## Ag1 Cu1 Pd1 Sn1 (space group No. 6)
SevenNet-0 (machine-learned potential) results
modulus of rigidity (Hill average): 17.34 GPa
Hill-averaged Young's modulus: 49.30 GPa
isotropic Poisson ratio (VRH): 0.421
longitudinal sound velocity v_l (polycrystalline): 3.603 km/s
polycrystalline transverse sound velocity: 1.328 km/s
elastic Debye temperature θ_D: 175.5 K

## Ga1 Mg1 O4 Sc1 (space group No. 160)
MACE-MPA-0 (machine-learned potential) results
modulus of rigidity (Hill average): 63.47 GPa
Hill-averaged Young's modulus: 167.3 GPa
elastic stiffness coefficient c11: 241.7 GPa
elastic stiffness coefficient c12: 124.1 GPa
elastic stiffness coefficient c13: 104.9 GPa
elastic stiffness coefficient c33: 229.9 GPa

## TiGeC2 (space group P63mc)
PET-MAD-S 1.6 (machine-learned potential) results
modulus of rigidity (Hill average): 79.21 GPa
Hill-averaged Young's modulus: 204.2 GPa
elastic stiffness coefficient c11: 295.3 GPa
elastic stiffness coefficient c12: 90.12 GPa
elastic stiffness coefficient c13: 108.9 GPa
elastic stiffness coefficient c33: 246.1 GPa

## K1 S2 Y1 (space group No. 166)
MACE-MPA-0+D3(BJ) (machine-learned potential) results
modulus of rigidity (Hill average): 30.13 GPa
Hill-averaged Young's modulus: 74.26 GPa
elastic stiffness coefficient c11: 94.23 GPa
elastic stiffness coefficient c12: 23.71 GPa
elastic stiffness coefficient c13: 26.77 GPa
elastic stiffness coefficient c33: 74.84 GPa

## Ti2PtNiSi4 (space group Pm)
PET-OMat-S (machine-learned potential) results
modulus of rigidity (Hill average): 64.50 GPa
Hill-averaged Young's modulus: 167.0 GPa

## IrMoO5 (space group Amm2)
PET-OMat-S (machine-learned potential) results
modulus of rigidity (Hill average): 79.26 GPa
Hill-averaged Young's modulus: 207.3 GPa
isotropic Poisson ratio (VRH): 0.307
longitudinal sound velocity v_l (polycrystalline): 6.611 km/s
polycrystalline transverse sound velocity: 3.486 km/s
elastic Debye temperature θ_D: 488.7 K

## niobium phosphide (space group No. 109)
optB88-vdW results
modulus of rigidity (Hill average): 100.8 GPa
Hill-averaged Young's modulus: 255.7 GPa
elastic stiffness coefficient c11: 322.6 GPa
elastic stiffness coefficient c12: 135.9 GPa
elastic stiffness coefficient c13: 124.6 GPa
elastic stiffness coefficient c33: 251.3 GPa
experiment: C11 = 350 GPa (tetragonal non-centrosymmetric, single crystal, 77 K, ultrasound pulse-echo), C33 = 280 GPa (tetragonal, 1.8 K, ultrasound pulse-echo with density)

## ordered Sc0.75Al0.25N (space group No. 166)
r2SCAN results
modulus of rigidity (Hill average): 159.0 GPa
Hill-averaged Young's modulus: 385.8 GPa
elastic stiffness coefficient c11: 450.1 GPa
elastic stiffness coefficient c12: 125.8 GPa
elastic stiffness coefficient c13: 93.15 GPa

## Al1 N3 Sc2 (space group No. 139)
PBEsol results
modulus of rigidity (Hill average): 166.4 GPa
Hill-averaged Young's modulus: 397.7 GPa
elastic stiffness coefficient c11: 445.5 GPa
elastic stiffness coefficient c12: 69.45 GPa
elastic stiffness coefficient c13: 130.0 GPa
elastic stiffness coefficient c33: 408.0 GPa

## ordered CuIn0.5Ga0.5O2 (space group No. 164)
MACE-MPA-0 (machine-learned potential) results
modulus of rigidity (Hill average): 43.82 GPa
Hill-averaged Young's modulus: 118.1 GPa
elastic stiffness coefficient c11: 176.9 GPa
elastic stiffness coefficient c12: 83.61 GPa
elastic stiffness coefficient c13: 87.23 GPa
elastic stiffness coefficient c33: 336.9 GPa

## Li2 Mn1 Mo3 O8 (space group No. 186)
MACE-MPA-0 (machine-learned potential) results
remark: doubtful: it relaxed to a cell whose proportions differ from the given one's by over 8%
modulus of rigidity (Hill average): 27.96 GPa
Hill-averaged Young's modulus: 76.53 GPa
elastic stiffness coefficient c11: 153.6 GPa
elastic stiffness coefficient c12: 82.48 GPa
elastic stiffness coefficient c13: 60.77 GPa
elastic stiffness coefficient c33: 158.4 GPa

## S1 Se1 Si1 (space group No. 156)
PBE+D3(BJ) results
modulus of rigidity (Hill average): 31.65 GPa
Hill-averaged Young's modulus: 76.76 GPa
elastic stiffness coefficient c11: 182.9 GPa
elastic stiffness coefficient c12: 41.50 GPa
elastic stiffness coefficient c13: 8.81 GPa

## Pt3 W4 (space group No. 107)
EAM (force field) results
remark: doubtful: it relaxed to a cell whose proportions differ from the given one's by over 8%
modulus of rigidity (Hill average): 34.02 GPa
Hill-averaged Young's modulus: 95.35 GPa
isotropic Poisson ratio (VRH): 0.401
longitudinal sound velocity v_l (polycrystalline): 3.299 km/s
polycrystalline transverse sound velocity: 1.339 km/s
elastic Debye temperature θ_D: 177.3 K

## Ti2IrCu (space group P4/mmm)
PET-OMat-S (machine-learned potential) results
modulus of rigidity (Hill average): 54.85 GPa
Hill-averaged Young's modulus: 148.5 GPa
elastic stiffness coefficient c11: 213.4 GPa
elastic stiffness coefficient c12: 161.3 GPa
elastic stiffness coefficient c13: 141.9 GPa
elastic stiffness coefficient c33: 207.8 GPa

## ordered In0.75Ga1.25NAs (space group No. 156)
PET-MAD-S 1.6 (machine-learned potential) results
modulus of rigidity (Hill average): 35.26 GPa
Hill-averaged Young's modulus: 93.36 GPa
elastic stiffness coefficient c11: 122.7 GPa
elastic stiffness coefficient c12: 61.69 GPa
elastic stiffness coefficient c13: 65.41 GPa
elastic stiffness coefficient c33: 175.8 GPa

## Al1 As3 Ga2 (space group No. 21)
GFN1-xTB (tight binding) results
modulus of rigidity (Hill average): 28.70 GPa
Hill-averaged Young's modulus: 74.08 GPa
max. Γ phonon freq. (computed cell): 331.9 1/cm
total energy with respect to the I-4m2-ordered phase: -4.278 meV/atom
isotropic Poisson ratio (VRH): 0.291
empirical Vickers hardness estimate: 4.333 GPa

## Ni3 Ru2 Zn1 (space group No. 123)
MACE-MPA-0 (machine-learned potential) results
modulus of rigidity (Hill average): 98.74 GPa
Hill-averaged Young's modulus: 256.3 GPa
elastic stiffness coefficient c11: 333.6 GPa
elastic stiffness coefficient c12: 137.3 GPa
elastic stiffness coefficient c13: 169.8 GPa
elastic stiffness coefficient c33: 281.5 GPa

## ordered Zr0.25Hf0.75Si (space group No. 6)
PET-MAD-S 1.6 (machine-learned potential) results
modulus of rigidity (Hill average): 89.96 GPa
Hill-averaged Young's modulus: 221.4 GPa

## ordered K0.5Li0.5BiO3 (space group No. 146)
MACE-MPA-0 (machine-learned potential) results
modulus of rigidity (Hill average): 37.14 GPa
Hill-averaged Young's modulus: 93.06 GPa
elastic stiffness coefficient c11: 120.7 GPa
elastic stiffness coefficient c12: 42.69 GPa
elastic stiffness coefficient c13: 33.56 GPa
elastic stiffness coefficient c33: 106.3 GPa

## Hf2 N5 Nb3 (space group No. 139)
SevenNet-0 (machine-learned potential) results
modulus of rigidity (Hill average): 101.8 GPa
Hill-averaged Young's modulus: 273.5 GPa
elastic stiffness coefficient c11: 401.6 GPa
elastic stiffness coefficient c12: 255.7 GPa
elastic stiffness coefficient c13: 195.4 GPa
elastic stiffness coefficient c33: 530.1 GPa

## Li4HgGeO4 (space group C2/m)
SevenNet-0 (machine-learned potential) results
modulus of rigidity (Hill average): 37.51 GPa
Hill-averaged Young's modulus: 95.25 GPa
isotropic Poisson ratio (VRH): 0.270
longitudinal sound velocity v_l (polycrystalline): 4.702 km/s
polycrystalline transverse sound velocity: 2.640 km/s
elastic Debye temperature θ_D: 390.2 K

## Co1 Fe1 Ni5 Pt1 (space group No. 123)
PET-OMat-S (machine-learned potential) results
modulus of rigidity (Hill average): 91.91 GPa
Hill-averaged Young's modulus: 235.9 GPa
elastic stiffness coefficient c11: 256.4 GPa
elastic stiffness coefficient c12: 146.0 GPa
elastic stiffness coefficient c13: 142.8 GPa
elastic stiffness coefficient c33: 255.7 GPa

## ordered Mg0.6Zn0.4O (space group No. 166)
MACE-MPA-0+D3(BJ) (machine-learned potential) results
modulus of rigidity (Hill average): 92.36 GPa
Hill-averaged Young's modulus: 234.4 GPa
elastic stiffness coefficient c11: 309.9 GPa
elastic stiffness coefficient c12: 103.2 GPa
elastic stiffness coefficient c13: 94.04 GPa
elastic stiffness coefficient c33: 319.0 GPa

## Bi3 K5 Sr2 (space group No. 139)
MACE-MPA-0 (machine-learned potential) results
modulus of rigidity (Hill average): 8.11 GPa
Hill-averaged Young's modulus: 20.42 GPa
elastic stiffness coefficient c11: 28.83 GPa
elastic stiffness coefficient c12: 12.04 GPa
elastic stiffness coefficient c13: 8.51 GPa
elastic stiffness coefficient c33: 16.93 GPa

## zinc-blende magnesium telluride
PBEsol results
modulus of rigidity (Hill average): 11.63 GPa
Hill-averaged Young's modulus: 31.52 GPa
E − E_WZ: 1.76 meV/atom

## Mo6 Ta1 (space group No. 69)
PET-MAD-S 1.6 (machine-learned potential) results
modulus of rigidity (Hill average): 95.91 GPa
Hill-averaged Young's modulus: 243.0 GPa

## 2H-WSe2 (space group P63/mmc)
LDA results
modulus of rigidity (Hill average): 47.99 GPa
Hill-averaged Young's modulus: 115.2 GPa
elastic stiffness coefficient c11: 216.5 GPa
elastic stiffness coefficient c12: 43.84 GPa
elastic stiffness coefficient c13: 17.47 GPa
experiment: WSe2 (P63/mmc): Young's modulus = 258.6 GPa (monolayer)

## As2 Sc1 Y1 (space group No. 123)
MACE-MPA-0 (machine-learned potential) results
modulus of rigidity (Hill average): 51.22 GPa
Hill-averaged Young's modulus: 126.3 GPa
elastic stiffness coefficient c11: 144.0 GPa
elastic stiffness coefficient c12: 59.56 GPa
elastic stiffness coefficient c13: 31.12 GPa
elastic stiffness coefficient c33: 179.7 GPa

## Al3 Co1 Cu3 (space group No. 160)
EAM (force field) results
remark: doubtful: it relaxed to a cell whose proportions differ from the given one's by over 8%
modulus of rigidity (Hill average): 27.98 GPa
Hill-averaged Young's modulus: 76.09 GPa
elastic stiffness coefficient c11: 136.4 GPa
elastic stiffness coefficient c12: 68.43 GPa
elastic stiffness coefficient c13: 61.05 GPa
elastic stiffness coefficient c33: 159.8 GPa

## Cu1 Li2 S2 (space group No. 82)
PET-OMAD-S (machine-learned potential) results
modulus of rigidity (Hill average): 18.13 GPa
Hill-averaged Young's modulus: 48.36 GPa
max. Γ phonon freq. (computed cell): 461.5 1/cm
E_rel (reference: P-4m2 ordering, 67% unlike pairs): 31.87 meV/atom

## ordered Ga0.5Al0.5Sb (space group No. 26)
MACE-MPA-0 (machine-learned potential) results
modulus of rigidity (Hill average): 25.75 GPa
Hill-averaged Young's modulus: 66.16 GPa

## Al1 Ga4 In2 P7 (space group No. 44)
GFN1-xTB (tight binding) results
modulus of rigidity (Hill average): 34.78 GPa
Hill-averaged Young's modulus: 89.78 GPa
isotropic Poisson ratio (VRH): 0.290
empirical Vickers hardness estimate: 5.252 GPa
longitudinal sound velocity v_l (polycrystalline): 5.522 km/s
polycrystalline transverse sound velocity: 3.000 km/s